{"formula": "CoAsO4", "sg": "C2/m", "case": "-1.2% biaxial strain in the (100) plane", "xc": "r2SCAN+D3(BJ)", "lattice parameter along the a axis [angstrom]": 10.26, "b-axis lattice constant [angstrom]": 2.790, "lattice parameter c [angstrom]": 4.781, "D_calc [g cm⁻³]": 5.410, "mean nearest-neighbor separation [angstrom]": 1.839, "shortest As–neighbor distance in the first coordination shell [angstrom]": 1.798}
{"formula": "BaLaTe2", "sg": "R-3m", "case": "+1% biaxial strain in the (0001) plane", "xc": "r²SCAN", "lattice parameter along the a axis [angstrom]": 4.776, "lattice parameter c [angstrom]": 23.51, "D_calc [g cm⁻³]": 5.701, "mean nearest-neighbor separation [angstrom]": 3.339, "shortest La–neighbor distance in the first coordination shell [angstrom]": 3.292, "first-shell La bond distance (max.) [angstrom]": 3.292}
{"formula": "SnGe2", "sg": "P-3m1", "xc": "r²SCAN", "lattice parameter along the a axis [angstrom]": 4.233, "lattice parameter c [angstrom]": 10.38, "D_calc [g cm⁻³]": 5.445, "mean nearest-neighbor separation [angstrom]": 2.512}
{"formula": "tetragonal SrHfO3", "sg": "I4/mcm", "case": "-1.5% biaxial strain in the (110) plane", "experiment": "unstrained SrHfO3 (perovskite): density = 7.74 g/cm³ (from unit-cell volume)", "xc": "r²SCAN", "lattice parameter along the a axis [angstrom]": 5.724, "lattice parameter c [angstrom]": 8.170, "D_calc [g cm⁻³]": 7.797, "mean nearest-neighbor separation [angstrom]": 2.161, "shortest O–neighbor distance in the first coordination shell [angstrom]": 2.042, "first-shell O bond distance (max.) [angstrom]": 2.092}
{"formula": "LuScAu2O6", "sg": "P2/m", "xc": "r²SCAN", "lattice parameter along the a axis [angstrom]": 6.458, "b-axis lattice constant [angstrom]": 3.228, "lattice parameter c [angstrom]": 6.602, "D_calc [g cm⁻³]": 8.775, "mean nearest-neighbor separation [angstrom]": 2.023, "lattice parameter β (conventional cell) [°]": 102.6}
{"formula": "LaNiCuGa", "sg": "R3m", "xc": "r²SCAN", "lattice parameter along the a axis [angstrom]": 4.219, "lattice parameter c [angstrom]": 14.72, "D_calc [g cm⁻³]": 7.265, "mean nearest-neighbor separation [angstrom]": 2.552}
{"formula": "Cd2ZnS2Te", "sg": "Imm2", "xc": "HSE06", "lattice parameter along the a axis [angstrom]": 4.185, "b-axis lattice constant [angstrom]": 4.249, "lattice parameter c [angstrom]": 17.91, "D_calc [g cm⁻³]": 5.027, "mean nearest-neighbor separation [angstrom]": 2.526, "average bond length from S to its 4 closest atoms [angstrom]": 2.527}
{"formula": "SnSi5C6", "sg": "P-4m2", "xc": "r²SCAN", "lattice parameter along the a axis [angstrom]": 3.154, "lattice parameter c [angstrom]": 13.47, "D_calc [g cm⁻³]": 4.103, "mean nearest-neighbor separation [angstrom]": 1.917}
{"formula": "MgLaPdSi2", "sg": "F222", "xc": "r²SCAN", "lattice parameter along the a axis [angstrom]": 5.969, "b-axis lattice constant [angstrom]": 5.976, "lattice parameter c [angstrom]": 10.85, "D_calc [g cm⁻³]": 5.594, "mean nearest-neighbor separation [angstrom]": 2.635, "average bond length from La to its 16 closest atoms [angstrom]": 3.325}
{"formula": "BaIn4Bi2", "sg": "C2/m", "xc": "PBEsol", "lattice parameter along the a axis [angstrom]": 11.48, "b-axis lattice constant [angstrom]": 4.553, "lattice parameter c [angstrom]": 8.282, "D_calc [g cm⁻³]": 8.001, "mean nearest-neighbor separation [angstrom]": 3.151, "lattice parameter β (conventional cell) [°]": 103.3}
{"formula": "Mo2AsP", "sg": "Pmn21", "xc": "r²SCAN", "lattice parameter along the a axis [angstrom]": 3.314, "b-axis lattice constant [angstrom]": 5.889, "lattice parameter c [angstrom]": 6.313, "D_calc [g cm⁻³]": 8.028, "mean nearest-neighbor separation [angstrom]": 2.476}
{"formula": "CaSnTe2", "sg": "P4/mmm", "case": "-4.5% biaxial strain in the (001) plane", "xc": "r²SCAN", "lattice parameter along the a axis [angstrom]": 4.316, "lattice parameter c [angstrom]": 6.446, "D_calc [g cm⁻³]": 5.726, "mean nearest-neighbor separation [angstrom]": 3.052, "shortest Ca–neighbor distance in the first coordination shell [angstrom]": 3.052, "first-shell Ca bond distance (max.) [angstrom]": 3.223}
{"formula": "NaCd2GaO4", "sg": "I-42m", "xc": "HSE06", "lattice parameter along the a axis [angstrom]": 5.146, "lattice parameter c [angstrom]": 8.869, "D_calc [g cm⁻³]": 5.396, "mean nearest-neighbor separation [angstrom]": 1.999, "average bond length from Cd to its 4 closest atoms [angstrom]": 2.189}
{"formula": "Ba2InGaO5", "sg": "Ima2", "xc": "PBEsol", "lattice parameter along the a axis [angstrom]": 15.45, "b-axis lattice constant [angstrom]": 6.115, "lattice parameter c [angstrom]": 5.913, "D_calc [g cm⁻³]": 6.412, "mean nearest-neighbor separation [angstrom]": 2.105, "average bond length from Ga to its 4 closest atoms [angstrom]": 1.848}
{"formula": "Cu2GeS3 (copper germanium sulfide)", "sg": "Imm2", "case": "-1.2% uniaxial strain along [001]", "experiment": "unstrained Cu2GeS3 (high-temperature, F-43m): density = 4.45 g/cm³", "xc": "r²SCAN", "lattice parameter along the a axis [angstrom]": 3.772, "b-axis lattice constant [angstrom]": 11.14, "lattice parameter c [angstrom]": 5.213, "D_calc [g cm⁻³]": 4.487, "mean nearest-neighbor separation [angstrom]": 2.245, "shortest Cu–neighbor distance in the first coordination shell [angstrom]": 2.270}
{"formula": "YbRu2Si2", "sg": "I4/mmm", "xc": "r²SCAN", "remark": "doubtful", "lattice parameter along the a axis [angstrom]": 4.161, "lattice parameter c [angstrom]": 9.549}
{"formula": "CeFeGe3", "sg": "I4mm", "case": "+1% uniaxial strain along [001]", "experiment": "unstrained CeFeGe3 (I4mm): a = 4.337 Å (single crystal, 300 K, single-crystal X-ray diffraction)", "xc": "r²SCAN", "lattice parameter along the a axis [angstrom]": 4.251, "lattice parameter c [angstrom]": 9.987, "D_calc [g cm⁻³]": 7.615, "mean nearest-neighbor separation [angstrom]": 2.433, "shortest Ge–neighbor distance in the first coordination shell [angstrom]": 2.248, "first-shell Ge bond distance (max.) [angstrom]": 2.311}
{"formula": "W2MoGeC4", "sg": "P3m1", "case": "-1% biaxial strain in the (11-20) plane", "xc": "r²SCAN", "lattice parameter along the a axis [angstrom]": 3.160, "lattice parameter c [angstrom]": 11.41, "D_calc [g cm⁻³]": 9.730, "mean nearest-neighbor separation [angstrom]": 1.982, "shortest C–neighbor distance in the first coordination shell [angstrom]": 1.937, "first-shell C bond distance (max.) [angstrom]": 2.082}
{"formula": "ordered ReSTe0.75Se0.25", "sg": "R3m", "case": "+0.5% biaxial strain in the (0001) plane", "xc": "r²SCAN", "lattice parameter along the a axis [angstrom]": 7.077, "lattice parameter c [angstrom]": 17.57, "D_calc [g cm⁻³]": 8.723, "mean nearest-neighbor separation [angstrom]": 2.476, "shortest Te–neighbor distance in the first coordination shell [angstrom]": 2.806, "first-shell Te bond distance (max.) [angstrom]": 2.807}
{"formula": "GaCl2I", "sg": "P-1", "case": "at 1 GPa", "xc": "HSE06+D3", "lattice parameter along the a axis [angstrom]": 6.611, "b-axis lattice constant [angstrom]": 6.607, "lattice parameter c [angstrom]": 7.206, "D_calc [g cm⁻³]": 3.613, "mean nearest-neighbor separation [angstrom]": 2.250, "shortest Ga–neighbor distance in the first coordination shell [angstrom]": 2.127}
{"formula": "AlBN2", "sg": "P3m1", "xc": "PBEsol", "lattice parameter along the a axis [angstrom]": 2.851, "lattice parameter c [angstrom]": 4.669, "D_calc [g cm⁻³]": 3.324, "mean nearest-neighbor separation [angstrom]": 1.641, "shortest B–neighbor distance in the first coordination shell [angstrom]": 1.518, "first-shell B bond distance (max.) [angstrom]": 1.518}
{"formula": "GaTaO4", "sg": "Cmmm", "case": "+2% uniaxial strain along [010]", "xc": "HSE06", "lattice parameter along the a axis [angstrom]": 6.471, "b-axis lattice constant [angstrom]": 6.828, "lattice parameter c [angstrom]": 3.007, "D_calc [g cm⁻³]": 7.866, "mean nearest-neighbor separation [angstrom]": 1.972, "shortest O–neighbor distance in the first coordination shell [angstrom]": 1.962}
{"formula": "Ru2CuAl3", "sg": "Cmmm", "case": "at 5 GPa", "xc": "r²SCAN", "lattice parameter along the a axis [angstrom]": 4.092, "b-axis lattice constant [angstrom]": 12.38, "lattice parameter c [angstrom]": 3.028, "D_calc [g cm⁻³]": 7.503, "mean nearest-neighbor separation [angstrom]": 2.517, "shortest Al–neighbor distance in the first coordination shell [angstrom]": 2.485}
{"formula": "1T-titanium diselenide", "sg": "P-3m1", "case": "+1.2% uniaxial strain along [11-20]", "experiment": "unstrained TiSe2 (CdI2 type (C6), P-3m1): a = 3.54, c = 5.99 Å; unstrained TiSe2 (hexagonal, P-3m1): density = 5.26 g/cm³", "xc": "r2SCAN+D3(BJ)", "lattice parameter along the a axis [angstrom]": 3.539, "lattice parameter c [angstrom]": 6.019, "D_calc [g cm⁻³]": 5.199, "mean nearest-neighbor separation [angstrom]": 2.542, "shortest Ti–neighbor distance in the first coordination shell [angstrom]": 2.542, "first-shell Ti bond distance (max.) [angstrom]": 2.552}